Calculated properties

When CuInSnO4 (Pmc21) (at 10 GPa) is calculated with r²SCAN, the cell parameter a is 3.146 Å, the cell length b is 9.362 Å, the lattice constant c is 5.338 Å, the volumetric mass density is 7.628 g/cm³, the average distance from each atom to its closest neighbor is 2.081 Å and the shortest Cu–neighbor distance in the first coordination shell is 2.114 Å.
When CrNbS4 (Cmmm) is calculated with DFT-LDA, the D(E) averaged from about 0.2 eV below to about 0.2 eV above E_F is 0.562 states/eV per atom, the spin polarization ratio near the Fermi energy is 16.12 % and the maximum local spin moment is 1.761 Bohr magnetons.
In experiments on TmAu2In (Fm-3m), the volume is 20.14 Å³/atom (diffraction). We ran PBE+U on Heusler TmAu2In (Fm-3m) and found that its atomic volume is 21.8 Å³/atom.
We ran r²SCAN on Ba₃NiP₂O₉ (P6₃/mmc, No. 194) and found that its net spin moment is 0.13 μ_B/atom.